DFT results

Experimentally, unstrained Cu3N (Pm-3m) has a band gap of 1.75 eV. With HSE06 hybrid DFT, we obtain for Cu₃N (Pm3̄m) (+1.5% biaxial strain in the (001) plane) a calculated band gap of 1.05 eV.
With GFN1-xTB (tight binding), we obtain for Ge₃Si (P3m1) (-1% biaxial strain in the (0001) plane) (remark: doubtful: the gap is so narrow that the bands may be crossed or inverted) a calculated band gap of 0.09 eV.
With DFT (PBEsol), we obtain for GePb₃SSe₃ (Cm) a formation energy of -0.45 eV per atom.
Calculations on In₂LiSbTe₂ (I4̄m2) (+1.5% biaxial strain in the (110) plane, other dimensions held) with RS-DDH yield a calculated band gap of 1.00 eV.
With DFT-LDA, we obtain for AsCsZn (P4/nmm) a volume of 25.7 Å³ per atom.
In the lab, Li2O (Fm-3m) shows a highest zone-centre phonon of 520 cm⁻¹ (antifluorite, powder, Raman spectroscopy). With HSE06 hybrid DFT, we obtain for antifluorite Li₂O (remark: without LO-TO splitting) a highest zone-center phonon frequency of 542 cm⁻¹.
With DFT (PBEsol), we obtain for Ba₃Ge₂SrTe₈ (Pm) (remark: doubtful: the gap is so narrow that the bands may be inverted) a mean electron effective mass of 0.41 electron masses.
With evGW0@r²SCAN, we obtain for Br₄Rb₂Se (I4/mmm) a calculated smallest direct gap of 4.538 eV.